According to PET-OMat-S (machine-learned potential), a neutral arsenic vacancy (V_As) (site 2 of 3) in As3 In4 P1 (R3m) (32-atom supercell, referenced to the pure elements) has a defect formation energy of 2.11 eV.
At the PBEsol level, neutral antisite iridium on the phosphorus sublattice (Ir_P) in Ba1 Ir2 P2 (I4/mmm) (25-atom host supercell) shows a density of states within about 0.4 eV of the Fermi level of 0.336 states/eV per atom.
According to PET-MAD-S 1.6 (machine-learned potential), a (110) slab of rock-salt TlBr (Fm-3m) (film thickness 13.9 Å) has a surface energy of 0.16 J/m2.
At the LDA level, a (100) slab of B1 P1 S4 (I-4) (film thickness 13.2 Å) shows an ionization energy of 5.34 eV.
According to vdW-DF-cx, a (100) slab of Lu1 Na1 S1 Se1 (I41md) (film thickness 11.2 Å) (remark: doubtful: it includes the strain energy of another functional's geometry) has a surface energy of 0.51 J/m2.
According to rVV10, Al substituting for Ge in α-GeSe (Pnma) (25% Al) has a calculated gap between filled and empty levels of 0.000 eV.
According to PBEsol, Ba1 Pt1 Si3 (I4mm) has a volume of 19.3 Å³/atom.
According to LDA, a (11-20) film of Cd1 S1 (≈8-Å-thick layer) has a calculated band gap of 1.65 eV.
At the PET-MAD-S 1.6 (machine-learned potential) level, a (11-20) slab of 6R-CaSi2 (film thickness 5.8 Å) shows a surface energy of 0.84 J/m2.
At the PBE level, Cd1 Mg2 O4 Zn1 (Cm) shows a lattice constant a of 12.26 Å, a lattice constant b of 3.367 Å, a lattice constant c of 5.864 Å, a density of 4.521 g/cm³, a mean distance to the nearest neighbour of 2.021 Å and a β of the conventional cell of 118.2 °.
At the r2SCAN level, a sheet of C2 Nb1 S4 Ta3 shows a density of states within about 0.4 eV of the Fermi level of 0.261 states/eV per atom and an energy of mixing from Nb2CS2 and Ta2CS2 as such sheets of -2.873 meV/atom.
According to PBE, L12 LaSn3 (Pm-3m) has a volume of 27.9 Å³/atom. As measured, it has a volume of 27.34 Å³/atom (diffraction).
At the PBE level, a (010) slab of Ge1 Si1 Ta1 (Fdd2) (film thickness 4.4 Å) shows a work function of 4.37 eV.
According to PBEsol, Au1 I1 P1 Te1 (Pmc21) has a calculated band gap of 0.00 eV.
At the PET-OMat-S (machine-learned potential) level, a neutral O vacancy (site 3 of 3) in theta-Al2O3 (C2/m) (30-atom cell, Al-rich) shows a defect formation energy of 1.73 eV.
At the MACE-MPA-0 (machine-learned potential) level, Hf substituting for Ti in TiTaSi2 (Immm) (1 in 8) shows a substitution energy of 0.31 eV.
At the PBE level, Cd2 Mg1 O6 Zn3 (P31m) shows a volume of 13.7 Å³/atom.
At the WC level, a (10-10) slab of cinnabar-type HgTe (film thickness 5.5 Å) (remark: doubtful: it includes the strain energy of another functional's geometry) shows a surface energy of 0.57 J/m2.
According to PBE, a (11-20) slab of stumpflite (PtSb) (film thickness 4.2 Å) has a work function of 4.05 eV.
At the MACE-MPA-0+D3(BJ) (machine-learned potential) level, a sheet of delta-GaSe (P63mc) (layer count 1) shows an energy of formation of -0.54 eV/atom.
At the r2SCAN level, Au2 Cu1 In3 Ni6 (Pmm2) (remark: doubtful: it includes the strain energy of another functional's geometry) shows an energy of formation of 0.01 eV/atom.
According to PBEsol, a (010) slab of Ge1 N4 Si2 (P21/m) (film thickness 4.4 Å) has a mean distance to the nearest neighbour of 1.700 Å, a distance between the film's outermost nuclei of 3.671 Å and a shortest distance between two atoms of 1.615 Å.
At the LDA level, a carbon dopant on a nitrogen site (C_N) in Ga1 N1 (Cmc21) (doped with 12.5% carbon and biaxially strained by +1.2% in the (11-20) plane) shows a lattice constant a of 3.140 Å, a lattice constant b of 5.531 Å, a lattice constant c of 5.206 Å, a mean distance from the doped site to its 4 nearest neighbours of 1.949 Å and a change in volume per atom of 0.240 %.
According to PBEsol, a (110) film of Hf1 S4 Sn1 (approximately 8 Å thick, {100} in cubic notation, with oxygen replacing the outermost sulfur) has a calculated band gap of 0.79 eV.